Simulation summary

HSE06@PBE predicts that rocksalt LiCl (Fm-3m, #225) has a calculated E_gap of 7.83 eV. Measurements on it find a band gap of 9.4 eV (rock salt, mostly low-temperature values). r2SCAN+D3(BJ) predicts that Bi3SbS6 (Cm) has a calculated E_gap of 1.15 eV. HSE06 gives the (110) surface of CdZnTe2 (I-42d) (8.9 Å film) a calculated E_gap of 2.48 eV. LDA predicts that a (101) film of NiFe (about 10 Å thick, with Pt for the outermost Fe) has a calculated E_gap of 0.00 eV. HSE06@PBE predicts that MoSSe (P63mc, #186) has a calculated E_gap of 1.12 eV. In experiments on MoSSe (P3m1), the band gap is 1.96 eV (film, 1 layer, 13 K, scanning tunnelling spectroscopy). PBE+rVV10L predicts that the (101) facet of LaRu2P2 (lanthanum ruthenium phosphide) (I4/mmm, #139) (11.3 Å thick layer) has a calculated E_gap of 0.00 eV. When bulk LaRu2P2 (I4/mmm) is measured, the band gap is 0 eV (a metal, no gap). HSE06@PBE predicts that the (110) facet of monoclinic YNbO4 (4.8 Å thick layer) has a calculated E_gap of 5.79 eV. In experiments on bulk YNbO4 (C2/c), the band gap is 4.1 eV. r2SCAN gives zircon-type ZrSiO4 a calculated E_gap of 5.44 eV. As measured, ZrSiO4 (I41/amd) has a band gap of 7.1 eV (estimate from synchrotron-excited luminescence spectra). HSE06@PBE gives the (11-20) facet of MgBe3O4 (magnesium beryllium oxide) (P3m1, #156) (4.3 Å thick layer) a calculated E_gap of 5.34 eV. PBEsol predicts that the Fe-Pd-Ni compound FePdNi2 (I4/mmm, #139) has a calculated E_gap of 0.00 eV. PBE predicts that Zn4Se3Te (P1, #1) has a calculated E_gap of 1.04 eV. HSE06@PBE gives Cs2PbSnCl6 (cesium lead tin chloride) (P4/m, #83) a calculated E_gap of 1.98 eV.